{"compound": "Hf3Si", "space_group": "P42/n", "system": "H_i", "method": "r²SCAN", "binding energy of one added H atom [eV]": 0.88, "volume that one added H atom takes up [Å³]": 1.8, "change of the cell's net moment with one H atom added [μB]": 0.00}
{"compound": "Ga8CoSm2", "space_group": "P4/mmm", "system": "(1 1 2) surface, spin-unpolarized", "method": "r²SCAN", "surface energy [J/m²]": 1.04}
{"compound": "Ta3Mg5N8", "space_group": "R-3m", "system": "(01-12) surface", "method": "r²SCAN", "remark": "on the Mg3TaN4 side of (01−12), next to N and Ta", "barrier to splitting adsorbed H2 in r2SCAN [eV]": 0.37, "barrier to splitting gaseous H2 in r2SCAN [eV]": 0.295, "energy of H2's fragments side by side in r2SCAN [eV]": -0.51, "transition-state energy for splitting H2 in r2SCAN [eV]": 0.30}
{"compound": "Y3Si5", "space_group": "Fdd2", "system": "(001) surface", "method": "RPBE", "adsorption energy of N by RPBE [eV]": -0.96}
{"compound": "InLa4Sb2", "space_group": "I-42d", "method": "r2SCAN+rVV10", "bulk modulus [GPa]": 53}
{"compound": "Hf3Ge2", "space_group": "P4/mbm", "method": "r2SCAN+rVV10", "energy of formation [eV per atom]": -0.79}
{"compound": "InMo24Si7", "space_group": "Im-3", "method": "r²SCAN", "shear modulus [GPa]": 136, "Young's modulus [GPa]": 347}
{"compound": "MoHf5N6", "space_group": "C2/m", "method": "r²SCAN", "bulk modulus [GPa]": 284}
{"compound": "Hf2C", "space_group": "R-3m", "system": "no spin", "method": "r²SCAN", "volume [Å³ per atom]": 16.3}
{"compound": "ZnTi2N MAX phase", "system": "(10-10) surface", "method": "PBEsol", "surface energy [J/m²]": 1.86}
{"compound": "NiPuC2", "space_group": "Amm2", "system": "(1 0 2) surface", "method": "r²SCAN", "surface energy [J/m²]": 1.47}
{"compound": "Lu8Y7ScO24", "space_group": "P-3m1", "method": "r2SCAN0", "net moment [μB per atom]": 0.00}
{"compound": "Pd3Ba2", "space_group": "Cmce", "method": "r²SCAN", "bulk modulus [GPa]": 57}
{"compound": "ScPtAl", "space_group": "Pnma", "method": "r2SCANh", "calculated band gap [eV]": 0.00}
{"compound": "ordered Sn0.5Ge0.5Te", "space_group": "Pm", "method": "r²SCAN", "bulk modulus [GPa]": 30}
{"compound": "ReB2-type MnB2", "space_group": "P63/mmc", "method": "r²SCAN", "volume [Å³ per atom]": 7.7, "lab value": "MnB2 (P6/mmm): volume 7.92 Å³/atom (diffraction)"}
{"compound": "CdSrO2", "space_group": "Pnma", "method": "r²SCAN", "shear modulus [GPa]": 50, "Young's modulus [GPa]": 129}
{"compound": "RhPrSi2", "space_group": "Cmcm", "system": "(1 5 0) surface", "method": "r²SCAN", "work function [eV]": 3.88}
{"compound": "SnCu3", "space_group": "P63/mmc", "system": "(10-10) surface", "method": "the study of adsorption in HSE06+D4 (starting from r2SCAN's structures)", "adsorption energy of S by HSE06+D4 [eV]": -1.17}
{"compound": "Ti2Ga2O7", "space_group": "P21/c", "method": "r2SCAN (on a learned potential's structures, which DFT didn't relax again where its forces were small, with any size correction from that potential's own relaxations)", "migration barrier for interstitial H in all three directions [eV]": 1.189}
{"compound": "In2AuPd", "space_group": "P-3m1", "system": "(10-10) surface", "method": "RPBE", "surface energy [J/m²]": 0.46}
{"compound": "Ga2InAs3", "space_group": "Cc", "method": "DD-RSH-CAM with spin-orbit coupling", "calculated band gap [eV]": 1.03}
{"compound": "BiSn2In", "space_group": "Pmmn", "system": "(0 1 0) surface", "method": "RPBE", "surface energy [J/m²]": 0.22}
{"compound": "Cs2ZrTe3O12", "space_group": "R-3m", "method": "HSE06", "calculated band gap [eV]": 3.58}